Calculated properties

Task: estimate the PBE+D3(BJ) result for SSeW (space group P-3m1) (+1.2% axial strain in the [1-100] direction).
Answer: volume per atom 18.7 A^3/atom

Q: What does PBE give for Li2PbNAs (space group P4/mmm) (+1% biaxial strain in the (001) plane)?
A: The density of states within about 0.2 eV of the Fermi energy is 0.594 states/eV per atom, the energy relative to the unstrained structure is 1.164 meV atom⁻¹ and the ⟨σ$_∥$⟩ (tension positive) is 1.308 GPa.

Task: estimate the PBEsol result for PtIrSi2 (space group Pmn21) (+2% biaxial strain in the (001) plane).
Answer: volume per atom 14.8 A^3/atom

Task: estimate the LDA result for SnZnS2 (space group R-3m) (+3% uniaxial strain along [0001], other dimensions held).
Answer: theoretical lowest direct band-gap energy E$_{dir}$ 0.954 eV

Q: What does GLLB-SC give for Sb$_2$Se$_2$Te (space group R-3m) (biaxially strained by +3% in the (0001) plane)?
A: The theoretical lowest direct band-gap energy E$_{dir}$ is 0.432 eV.

Q: What does MACE-MPA-0 (machine-learned potential) give for NbO$_8$Si$_2$Zr (space group I-4)?
A: The frequency of the lowest Γ-point optical mode (negative values denote imaginary frequencies) is 175.5 cm^-1.

Task: estimate the PBE result for a two-dimensional (2D) nanosheet of MoSe$_2$ (molybdenum selenide) (uniaxial strain ε$_{yy}$ = +2.4%, y in-plane and ⊥ shortest lattice vector).
Answer: conduction band minimum below the vacuum level 4.00 eV

Task: estimate the PBEsol result for MgFe2O4 (space group I41/amd) (-2.4% uniaxial strain along [100], other dimensions held).
Answer: largest atomic spin magnetic moment 3.676 μ_B and uniaxial stress (tension positive) -5.561 GPa
In the lab, MgFe2O4 (spinel, Fd-3m) shows an ordered moment of 3.89 μB (for Fe, Fe3+ on tetrahedral A site, 14 mol% Mg on A sites, neutron diffraction).

Q: What does PBE give for LiY$_2$Si$_2$ (lithium yttrium silicide) (space group P4/mbm)?
A: The B$_0$ is 69 GPa.

Q: What does PBE give for CdS (cadmium sulfide) (space group P6$_3$mc)?
A: The theoretical lowest direct band-gap energy E$_{dir}$ is 1.161 eV.
As measured, CdS (sphalerite, F-43m) has a band gap of 2.42 eV (298 K).

Q: What does PET-MAD-S 1.6+D3(BJ) (machine-learned potential) give for BaCd2CSe (space group P3m1)?
A: The frequency of the lowest Γ-point optical mode (negative values denote imaginary frequencies) is 72.48 cm^-1.

Q: What does PBEsol give for the Nb-Mo compound NbMo (space group R-3m)?
A: The volume per atom is 16.8 A^3/atom.

Task: estimate the GW (G₀W₀@PBE) result for HfO$_3$SZr (space group Pmm2).
Answer: theoretical lowest direct band-gap energy E$_{dir}$ 2.908 eV

Q: What does PBEsol give for CdZnS2 (space group R3m)?
A: The a-axis length is 3.939 Å, the length of lattice vector c is 19.55 Å, the ρ is 4.589 g/cm^3, the mean nearest-neighbour distance is 2.370 Å and the shortest distance between cadmium and a neighbouring atom is 2.484 Å.

Task: estimate the LDA result for NaCrSe$_2$ (sodium chromium selenide) (space group R-3m) (biaxially strained by +1% in the (0001) plane).
Answer: volume per atom 19.6 A^3/atom
Experiment gives unstrained NaCrSe2 (R-3m) a volume of 20.34 Å³/atom (4 K, diffraction).

Q: What does MACE-MPA-0 (machine-learned potential) give for AlN (aluminum nitride) (space group Pa-3)?
A: The energy difference ΔE with respect to the wurtzite phase is 371.7 meV atom⁻¹.

Task: estimate the PBEsol result for ordered Ta$_{0.5}$Nb$_{0.5}$W (space group Pmmm).
Answer: theoretical electronic band gap 0.00 eV

Task: estimate the PBE result for a two-dimensional (2D) nanosheet of ordered SnSe$_{1.5}$Te$_{0.5}$ (remark: doubtful).
Answer: work function Φ 5.51 eV

Q: What does r2SCAN give for antiperovskite Co$_4$N (remark: doubtful: it includes the strain energy of another functional's geometry)?
A: The formation energy per atom is 0.04 eV atom⁻¹.

Q: What does LDA give for Na2Hg2CTe (space group P-6m2)?
A: The theoretical electronic band gap is 0.00 eV.

Task: estimate the RPBE result for InAl$_5$N$_6$ (indium aluminum nitride) (space group P3m1).
Answer: directional harmonic mean hole mass ⟨1/m$_h$*⟩⁻¹ 0.773 m_e

Task: estimate the PBEsol result for Mg3Cd3SeTe5 (space group P3m1) (+3.6% biaxial strain in the (10-10) plane, other dimensions held).
Answer: average electron effective mass 0.10 m_e

Q: What does PBE give for RbVCl$_3$ (rubidium vanadium chloride) (space group P6$_3$/mmc) (biaxially strained by +0.75% in the (0001) plane)?
A: The out-of-plane strain normal to (0001) is -0.189 %.

Task: estimate the GFN1-xTB (tight binding) result for TiO$_2$ (titanium oxide) (space group P3$_2$21).
Answer: volume per atom 17.0 A^3/atom
As measured, TiO2 (P42/mnm) has a volume of 10.40 Å³/atom (diffraction).